First-principles data

Compound & Symmetry & System & Theory & Remark & Result & experiment \\
\hline
ordered Ba$_{0.5}$Sr$_{0.5}$TiO$_3$ & P4/mmm, #123 & uniaxial strain ∥ [100]: -1.2% & PBEsol & - & theoretical smallest direct gap 1.861 eV & Ba0.5Sr0.5TiO3 (alloy, Pm-3m): smallest direct gap = 3.96 eV (film, optical transmittance) \\
HfSnO$_4$ & R$\bar{3}$m, #166 & - & r2SCAN & doubtful: it includes the strain energy of another functional's geometry & formation energy -2.64 eV atom⁻¹ & - \\
CaCdBr$_4$ & P2/m, #10 & +3% strain along [001], no Poisson relaxation & PET-OMAD-S+D3(BJ) (machine-learned potential) & - & strain energy per atom 3.170 meV atom⁻¹; uniaxial tensile stress (negative in compression) 1.175 GPa & - \\
ordered AlAs$_{0.75}$Sb$_{0.25}$ & Pmm2, #25 & -2.4% biaxial strain parallel to (100) & GFN1-xTB (tight binding) & - & cell volume per atom 22.0 Å3/atom & - \\
NaMn3Fe2O8 & R3m & - & PBE+U & - & magnetic moment 0.86 μ_B/atom & - \\
CoPdNi$_2$ & Pmm2, #25 & -1.2% biaxial strain parallel to (010) & PBEsol & - & a 2.530 Å; unit cell dimension b 4.132 Å; lattice constant c 4.376 Å; D$_{calc}$ 10.26 g/cc; avg. NN distance r$_{NN}$ 2.477 Å; minimum distance from Ni to its nearest neighbors 2.448 Å & - \\
Rb$_2$Zn$_3$GeAs$_4$ & C222, #21 & (001) biaxial strain, ε$_∥$ = +2%, ε$_⊥$ = 0 & MS2 & doubtful & electronic density of states near the Fermi level (within about 0.2 eV) 0.102 states/eV per atom & - \\
ScSnSbSe$_4$ & - & two-dimensional structure & HSE06 & doubtful & VBM depth below vacuum 4.95 eV & - \\